{"formula": "tetragonal SrSeO4", "sg": "I41/a", "xc": "HSE03", "computed smallest direct gap [eV]": 5.676}
{"formula": "triclinic CuNbO3(010)", "sg": "P-1", "case": "thickness t = 18.0 Å", "xc": "BEEF-vdW", "computed smallest direct gap [eV]": 1.180, "experimental value": "bulk CuNbO3 (C2/m): smallest direct gap = 2.09 eV (powder, diffuse reflectance)"}
{"formula": "orthorhombic ordered ZrS0.5Se1.5", "sg": "Pmn21", "xc": "HSE06+D3", "computed smallest direct gap [eV]": 1.251}
{"formula": "rhombohedral ordered Hf0.75Ti0.25S2", "sg": "R-3m", "case": "two-dimensional structure, 1L", "xc": "HSE06+D3", "computed smallest direct gap [eV]": 1.584}
{"formula": "PtSSe", "sg": "Pm", "case": "sheet, 2 layers", "xc": "r²SCAN+D3(BJ)", "computed smallest direct gap [eV]": 1.147}
{"formula": "monoclinic Rb2Cd2SSe2(110)", "sg": "C2/m", "case": "thickness t = 8.1 Å", "xc": "r²SCAN+D3(BJ)-ATM", "computed smallest direct gap [eV]": 2.303}
{"formula": "Tl2HSBr", "case": "thin (100)-oriented layer, thickness ≈ 12 Å, indices referred to the ordered cell, Cs substituted for the outermost Tl", "xc": "HSE06", "computed smallest direct gap [eV]": 2.889}
{"formula": "ScBiSb2Se6", "sg": "Cm", "case": "sheet, 2 layers", "xc": "LDA", "computed smallest direct gap [eV]": 0.686}